* KLaTiO4 (space group P4/nmm), at 5 GPa: PET-OMat-S (machine-learned potential) mean atomic volume 13.9 Å³/atom; vs measured: KLaTiO4 (P4/nmm) at ambient pressure: volume = 14.20 Å³/atom (298 K, diffraction)
* RbLiSr2Cl6 (space group P4/mmm), at 3 GPa: BLYP average electron effective mass 0.58 m_e
* MgSn2O5 (space group Cmcm, no. 63): DFT-PBEsol lattice parameter a 3.946 Å, b lattice parameter 10.35 Å, lattice parameter c 10.21 Å, mass per unit volume 5.439 g/cm³, mean nearest-neighbour distance 2.019 Å, shortest bond length from O to its first coordination sphere 1.976 Å
* Ca2MoFeSi2 (space group P-4m2, no. 115), at a pressure of 6 GPa: optB88-vdW calculated VBM–CBM gap 0.00 eV
* Mg2ZrO4 (space group Imma, no. 74), +3% strain applied along the [010] axis: rigid-ion Morse (force field) mean atomic volume 12.1 Å³/atom
* rocksalt lead selenide: HSE06@PBE calculated VBM–CBM gap 0.70 eV; vs measured: band gap = 0.26 eV (295 K, optical absorption edge)
* ZrNb3 (space group Cmmm, no. 65), (001)-plane biaxial strain: +2.4%: DFT-PBE DOS within ~0.2 eV of EF 1.555 states/eV per atom, mean Fermi speed 3.547 10⁵ m/s, elastic strain energy 6.572 meV per atom, mean biaxial stress (tension positive) 2.784 GPa
* Ba2ZrTiO6 (space group P4/mmm, no. 123), (001)-plane biaxial strain: +1.2%: DFT-PBEsol (remark: doubtful: the differences between the cells may be largely numerical noise or rounding) average electron effective mass 0.58 m_e
* Sr2TiSnO6 (space group I4/m, no. 87): DFT-PBEsol (remark: doubtful) hole effective mass mh* harmonically averaged over directions 1.661 m_e
* PtNiSi2 (space group Pm, no. 6): DFT-r2SCAN lattice parameter a 7.896 Å, b lattice parameter 3.476 Å, lattice parameter c 7.924 Å, mass per unit volume 9.503 g/cm³, mean nearest-neighbour distance 2.328 Å, β angle of the conventional unit cell 95.15 °
* Cs2LiSbBr6 (space group P4/mmm): DFT-HSE06 calculated VBM–CBM gap 0.34 eV
* CdZn3S2Te2 (space group Cmm2, no. 35), (010)-plane biaxial strain: -1%: PBE+D3 calculated smallest valence-to-conduction band gap at the same k-point 0.773 eV
* W3MoS2Se6 (space group Pm), +4.5% uniaxial strain along [010]: GFN1-xTB (tight binding) average electron effective mass 0.90 m_e
* Pb4As (space group I4/mmm, no. 139): AM05 DOS within ~0.2 eV of EF 0.495 states/eV per atom
* alpha-MgH2 (space group P42/mnm): PBE0+D3(BJ) calculated VBM–CBM gap 5.50 eV
* Bi2CdS4 (space group I-42d, no. 122), at a pressure of 6 GPa: PET-OMat-S (machine-learned potential) mean atomic volume 20.9 Å³/atom